DFT results

(111) TiZnAl$_{2}$ surface in P4/mmm; DFT-r2SCAN; adsorption energy of CO calculated with the r²SCAN functional: -1.70 eV
Sc2MoO6 in P321; r2SCAN+U; bulk modulus B$_{0}$: 168 GPa
Al$_{31}$NbO$_{48}$ in R3; DFT-r2SCAN; ρ: 4.08 g/cc; formation energy ΔE$_{cp}$ relative to the most competing phases: 38 meV per atom; cohesive energy (E$_{coh}$): 6.42 eV atom⁻¹
(110) Cu$_{3}$PSe$_{4}$ surface in P$\bar{4}$3m; BEEF-vdW, on RPBE's structures; BEEF-vdW hydrogen adsorption energy E$_{ads}$: -0.24 eV; ΔE_CO* (BEEF-vdW): -0.56 eV; BEEF-vdW adsorption energy difference E$_{ads}$(H) − E$_{ads}$(CO): 0.32 eV
Co2SiO4 in Imma; DFT-r2SCAN; atomic volume: 10 Å^3/atom; vs expt.: volume 9.87 Å³/atom (diffraction)
Fe$_{47}$ZnGe$_{16}$ in I4/mmm; DFT-r2SCAN; formation enthalpy: -0.1 eV atom⁻¹
Mg32Si15B in Im-3m; r2SCANh; atomic volume: 21 Å^3/atom
chalcopyrite CuInSe$_{2}$; DFT-HSE06; calculated energy gap: 0.8 eV; vs expt.: band gap 1.02 eV (chalcopyrite, 300 K)
ErZr2Sn in Cmcm; DFT-r2SCAN; formation enthalpy: -0.4 eV atom⁻¹
Ca$_{3}$PtN in Pnma; DFT-r2SCAN; bulk modulus B$_{0}$: 65 GPa
Tm2Si9B36C in Cm; DFT-r2SCAN; atomic volume: 10 Å^3/atom
Ca8Mo15O32Se in P1; r2SCAN+U; shear modulus: 28 GPa; modulus of elasticity in tension: 78 GPa
Sb16Se21S3 in P-1; r2SCAN+rVV10; atomic volume: 28 Å^3/atom
LiNi$_{5}$Si$_{3}$ in P6$_{3}$/mcm; DFT-r2SCAN; elongation of the Wulff shape: 1; equilibrium morphology flatness: 1.17; mean specific surface energy of the Wulff polyhedron: 1.51 J m-2; E$_{f}$ of a 5 nm nanoparticle: -0.312 eV atom⁻¹; sphericity (Wulff construction): 0.95
Nb$_{7}$Mo in P$\bar{6}$m2; DFT-r2SCAN; magnetic moment per atom: 0.0 μ_B/atom
(10$\bar{1}$0) LaSm$_{3}$ surface in P6$_{3}$/mmc; DFT-r2SCAN; surface energy σ: 0.9 J m-2
LiBiBr$_{4}$ in P2/c; r2SCAN+rVV10; formation enthalpy: -1.1 eV atom⁻¹
Cu$_{2}$GaTe$_{3}$ in Cc; r2SCAN+rVV10 (remark: with most of the surface rearranged); elongation of the Wulff shape: 1.05; equilibrium morphology flatness: 1.023; relative area of the most exposed facet family in the Wulff construction: 21 %; mean specific surface energy of the Wulff polyhedron: 0.57 J m-2; E$_{f}$ of a 5 nm nanoparticle: -0.124 eV atom⁻¹; sphericity (Wulff construction): 0.96
Ca$_{3}$Ga$_{2}$P$_{4}$ in C2/c; DFT-HSE06; calculated direct band gap: 1.76 eV
TlAsO$_{2}$ in Cc; DFT-HSE06; calculated direct band gap: 3.37 eV
Ca$_{2}$AlO$_{3}$Cl in P4/nmm; DFT-r2SCAN; bulk modulus B$_{0}$: 56 GPa
(001) Pb$_{3}$Ti$_{2}$O$_{7}$ surface in I4/mmm; r2SCAN+rVV10 (remark: the crystal distorts in a learned potential); electron affinity E$_{ea}$ calculated with a semilocal XC functional: 3.02 eV; ionisation energy I at the semilocal level: 4.78 eV
Cu$_{3}$SnP$_{7}$ in P2$_{1}$/m; r2SCAN, without spin-orbit coupling, over all directions; conduction-band effective mass: 0.32 m0
Al2GeTe in I-42d; G0W0 with spin-orbit coupling; calculated energy gap: 1.7 eV